- Mn2PtPd5 (space group P4/mmm): PET-OMat-S (machine-learned potential) E$_{form}$ -0.27 eV/atom
- La$_2$YScO$_6$ (space group P3m1, No. 156): SevenNet-l3i5 (machine-learned potential) E$_{form}$ -3.36 eV/atom
- Ba$_2$ZrTiO$_6$ (space group P4mm, No. 99): r²SCAN (remark: doubtful: it includes the strain energy of another functional's geometry) E$_{form}$ -3.48 eV/atom
- InGa$_5$As$_3$P$_3$ (space group P3m1, No. 156): LDA E$_{form}$ -0.30 eV/atom
- SnPb$_3$TeSe$_3$ (space group Cm, No. 8): MACE-MPA-0 (machine-learned potential) E$_{form}$ -0.49 eV/atom
- Ga5PSb4 (space group Imm2): PBEsol+D3 E$_{form}$ -0.15 eV/atom
- VRuSi (space group F$\bar{4}$3m, No. 216): GGA-PBE E$_{form}$ -0.25 eV/atom
- PbMn$_2$GeO$_6$ (space group P4mm, No. 99): GGA-PBEsol (remark: doubtful: it includes the strain energy of another functional's geometry) E$_{form}$ -1.40 eV/atom
- Ta$_2$Nb$_2$V$_3$N$_7$ (space group C2/m, No. 12): PET-OMAD-S (machine-learned potential) E$_{form}$ -1.17 eV/atom
- Sn2TiS6 (space group C2/m): MS2 (remark: doubtful: it includes the strain energy of another functional's geometry) E$_{form}$ -0.77 eV/atom
- SrBaHfTiO$_6$ (space group P4/mmm, No. 123): GGA-PBEsol E$_{form}$ -3.37 eV/atom
- HfZrO4 (space group Pmmn): GGA-PBE E$_{form}$ -3.47 eV/atom
- sinoite (Si$_2$N$_2$O): SevenNet-l3i5 (machine-learned potential) E$_{form}$ -1.67 eV/atom; vs measured: formation enthalpy -887.5 kJ/mol (sinoite, 298.15 K)
- HfN (space group P6$_3$mc, No. 186): GGA-PBE E$_{form}$ -1.22 eV/atom; vs measured: HfN (Fm-3m): formation enthalpy -369.3 kJ/mol (298 K)
- Sc$_2$InN$_3$ (space group C2/c, No. 15): optB88-vdW (remark: doubtful: it includes the strain energy of another functional's geometry) E$_{form}$ -1.41 eV/atom
- MoIn4 (space group Immm): GGA-PBEsol E$_{form}$ 0.49 eV/atom
- HfTiC$_2$ (space group R$\bar{3}$m, No. 166): GGA-PBEsol E$_{form}$ -0.90 eV/atom
- CrMoN2 (space group P-3m1): PW91 (remark: doubtful: it includes the strain energy of another functional's geometry) E$_{form}$ -0.69 eV/atom
- Li$_2$TaNbO$_6$ (space group R$\bar{3}$, No. 148): LDA (remark: doubtful: it includes the strain energy of another functional's geometry) E$_{form}$ -3.02 eV/atom
- CaHgGeSb$_2$ (space group P$\bar{6}$m2, No. 187): PET-OMAD-S (machine-learned potential) E$_{form}$ -0.21 eV/atom
- rock-salt GaN (space group Fm-3m): PET-OMat-S (machine-learned potential) E$_{form}$ -0.05 eV/atom; vs measured: GaN (P63mc): formation enthalpy -100 kJ/mol
- PtCo$_3$Ti$_2$Si$_2$ (space group Pm, No. 6): PET-OMat-S (machine-learned potential) E$_{form}$ -0.47 eV/atom
- WMoO$_6$ (space group P4/mmm, No. 123): GGA-PBEsol E$_{form}$ -2.07 eV/atom
- PbSnO$_3$ (space group Cmcm, No. 63): PBE+D3(BJ) E$_{form}$ -1.47 eV/atom